DFT results

crystal & symmetry & system & experiment & method & remark & result \\
\hline
Cs2KNaOI2 & Immm & +1.2% biaxial strain in the (001) plane & - & PET-OMat-S (machine-learned potential) & - & volume 40.3 Å³/atom \\
WHfV₂S₈ & Pmm2 & - & - & HSE06+D3(BJ) & - & bulk modulus 59 GPa \\
PbHg4S4Se & R3m & - & - & PBEsol & - & volume 27.5 Å³/atom \\
BiSrBS₄ & C2/m & -2.4% (100) biaxial strain & - & HSE06 & - & theoretical smallest direct gap 2.545 eV \\
BiTeBr & P63mc & - & BiTeBr (P3m1): thermal conductivity = 1.3 W/(m K) (295 K, less the electrons' part, experimental lattice part) & rev-vdW-DF2 & doubtful: two programs disagree under rev-vdW-DF2 & lattice thermal conductivity along the c axis at 300 K 0.677 W/(m K) \\
Ga₃PdSc₃Ge₂ & P-62m & - & - & BEEF-vdW & - & density of states within about 0.2 eV of the Fermi level 0.502 states/eV per atom \\
ZnNa₂SiTe₄ & I-4 & - & - & HSE06 & - & theoretical smallest direct gap 2.561 eV \\
Y₂AsN & P4/mmm & under an applied pressure of 5 GPa & - & HSE12 & - & volume 18.9 Å³/atom \\
Al₄PtCuTa₄ & Amm2 & - & - & HSE12 & - & volume 15.8 Å³/atom \\
MnRh2Al3 & P4/mmm & +2% biaxial strain in the (110) plane & - & r2SCAN+SOC & - & density of states within about 0.2 eV of the Fermi level 0.301 states/eV per atom; largest spin moment on one atom 3.102 μB; largest orbital moment on one atom, in size 0.002 μB \\
LaAg₂Ca & Immm & - & - & HSE06 & - & theoretical band gap 0.00 eV \\
BaTaO3 & P4/mmm & - & - & HSE06 & - & energy of formation -2.92 eV/atom \\
NiScC₂ & Amm2 & - & - & PBEsol & - & lowest optical phonon at the zone centre (negative if imaginary) 221.3 cm⁻¹ \\
Cr₃Nb & Immm & - & - & r2SCAN & - & energy of formation 0.31 eV/atom \\
RhPt₃ & Pm-3m & using the Mn₃Rh cell parameters & - & HSE12 & without LO-TO splitting & top optical phonon 376 cm-1 \\
MgCdZn4S6 & P3m1 & - & - & PBEsol & doubtful & lattice thermal conductivity along the c axis at 300 K 6.544 W/(m K) \\
VO3 & P6322 & - & - & HSE06 & - & theoretical band gap 0.00 eV \\
AlCo₃ & Pm-3m & - & - & r2SCAN & - & lattice constant a 3.587 Å; density 7.333 g/cm³; mean distance to the nearest neighbour 2.536 Å; mean distance from Co to its 12 nearest neighbours 2.536 Å \\
Lu₂N & P-3m1 & - & - & WC & - & energy of formation -1.16 eV/atom \\
In2CuGa3O6 & C2/m & - & - & r2SCAN & - & volume 12.1 Å³/atom \\
C15 Co₂Ti & - & - & volume = 12.55 Å³/atom (diffraction) & r2SCAN & - & volume 11.9 Å³/atom \\
Cd₂ZnMgTe₂Se₂ & Cm & - & - & HSE06 & - & theoretical band gap 1.74 eV \\
SnCdNa₂Se₃S & P1 & - & - & HSE06 & - & theoretical band gap 2.48 eV \\
Pt₃Nb & Pm-3m & +1% biaxial strain parallel to (001), zero out-of-plane strain & - & PBEsol & - & lowest optical phonon at the zone centre (negative if imaginary) 98.15 cm⁻¹ \\